DFT results

We ran r2SCAN on ZrBi [P6₃/mmc] and found that its G is 38 GPa and its elastic modulus (E) is 101 GPa.

When the (10-14) face of NaTlO₂ [R-3m] is calculated with r2SCAN+rVV10, the E_vac − E_CBM (semilocal DFT) is 4.46 eV and the depth of the valence band maximum below the vacuum level in semilocal DFT is 5.43 eV.

We ran r2SCAN+rVV10 on KPr₂Te₃ [P-3m1] and found that its area fraction of {0001} facets in the Wulff shape is 8.3 %.

We ran r2SCAN on Zr₃C₂Bi [P6₃/mmc] and found that its magnetization M is 0.00 μB/atom.

We ran the RPA on formation and cohesion (on r2SCAN's orbitals) on ZrNb₂C₂ [R-3m] and found that its E_coh (RPA) is 7.57 eV per atom.

We ran HSE06, as a correction to r2SCAN+rVV10 on the (01-12) face of 3R-AgInO₂ and found that its HSE06 depth of the valence band maximum below the vacuum level is 6.24 eV and its EA (HSE06, most stable surface) is 4.54 eV.

In the lab, Ba3Lu4O9 (R3) shows a band gap of 5.64 eV (powder, diffuse reflectance). When Ba₃Lu₄O₉ [R3] is calculated with DD-RSH-CAM, the computed Eg (DD-RSH-CAM) is 6.32 eV.

When Ta₅W [C2/m] (vacancy: Ta1) is calculated with r2SCAN, with the LDA for the positron, unrelaxed, the positron lifetime with Ta1 missing is 206 ps.

We ran RPBE on the (010) face of Sc₂Hf₃N₄ [C2/m] (remark: on (010), next to Hf and Sc) and found that its DFT-RPBE CO dissociation barrier relative to the adsorbed molecule is 0.35 eV, its DFT-RPBE transition state energy for dissociative chemisorption of CO is -2.771 eV and its E_ads(dissociated CO, adjacent fragments, RPBE) is -3.23 eV.

When TlCu3S2 (C2/m) is measured, the formation enthalpy is -159.2 kJ/mol (298 K, EMF). When TlCu3S2 [C2/m] is calculated with r2SCAN+rVV10, the E_f is -0.29 eV per atom.

When Sc₁₁Ga₂₀VO₄₈ [F222] is calculated with r2SCAN, the average volume per atom is 10.6 A^3/atom.

When the (100) face of KSO₂Br [Pmmn] is calculated with r2SCAN+rVV10, the surface energy γ is 0.15 J m-2.

When (SF₆)₇(AsF₆) [Im-3m] is calculated with rev-vdW-DF2 (remark: the magnetic order is undecided), the magnetization M is 0.02 μB/atom.

When the (101) surface of ZrNbAl6 [P4/mmm] is calculated with r2SCAN, the vacuum work function is 4.37 eV.

We ran r2SCAN on Mg₃InN [Pm-3m] and found that its average volume per atom is 16.5 A^3/atom.

We ran r2SCAN on the (01-12) surface of Hf2Mn3Ni [R-3m] and found that its surface energy γ is 2.25 J m-2.

We ran r2SCAN+rVV10 on La₃AuN [Pnma] and found that its crystal density is 8.23 g/cm3, its formation energy with respect to competing phases is -36 meV/atom, its crystal binding energy relative to isolated atoms is 5.30 eV per atom and its electronic DOS g(EF) is 0.56 per eV per atom.

When Y4AsSe3 [I4/mmm] is calculated with r2SCAN, the average volume per atom is 24.1 A^3/atom.

When the (01-15) surface of CaTiO3 [R3c] is calculated with r2SCAN, the surface energy γ is 1.34 J m-2.

We ran a hydrogen-like model (on r2SCAN's band mass) on Kᵢ in Cs₂PdC₂ [P-3m1] (remark: a hydrogen-like estimate) and found that its donor CTL below the CB minimum is 0.06 eV and its distance of the deepest charge transition level from the closer band edge is 0.06 eV.

We ran r2SCAN on HfTi₂C₂ [C2/c] and found that its crystal density is 7.61 g/cm3, its formation energy with respect to competing phases is 81 meV/atom, its crystal binding energy relative to isolated atoms is 7.02 eV per atom and its electronic DOS g(EF) is 0.48 per eV per atom.

When the (100) face of Fe₃Co₄Ga [P4/mmm] is calculated with r2SCAN, the ΔE_H₂O* (r2SCAN) is -0.50 eV, the ΔE_NH₃* (r2SCAN) is -0.88 eV and the r2SCAN adsorption energy difference (H₂O minus NH₃) is 0.378 eV.

When the (211) surface of PrEuRuH6 [F-43m] is calculated with r2SCAN, the surface energy γ is 0.91 J m-2.

When CsHg₂Bi [Pnma] is calculated with r2SCAN, the crystal density is 8.45 g/cm3, the formation energy with respect to competing phases is 36 meV/atom, the crystal binding energy relative to isolated atoms is 1.26 eV per atom and the electronic DOS g(EF) is 0.15 per eV per atom.

We ran r2SCAN+rVV10 on ScZr₄Te₄ [I4/m] and found that its computed Eg is 0.00 eV.

We ran r2SCAN on PtSi2 [Pnnm] and found that its E_f is -0.42 eV per atom.

When Y₂ScGa₃O₉ [P6₃cm] is calculated with HSE06, the computed Eg is 4.78 eV.

When the (111) face of Ag₃BiTe₄ [P2/m] is calculated with r2SCAN+rVV10, the surface energy γ is 0.34 J m-2.

When InSbSe [Pnma] is calculated with G0W0 from r2SCAN (with r2SCAN's spin-orbit coupling added), the computed minimum direct band gap (G0W0+SOC) is 1.53 eV and the computed energy of the minimum direct gap above Eg in G₀W₀ with SO coupling is 0.16 eV.

We ran HSE06 on Sr₃P₄ [Fdd2] and found that its computed Eg is 1.52 eV.

We ran r2SCAN+U+rVV10 on Zr₂WO₆ [C2/m] and found that its average volume per atom is 12.1 A^3/atom.

We ran r2SCAN on Au₂TlBi₂ [C2/m] and found that its bulk elastic modulus is 48 GPa.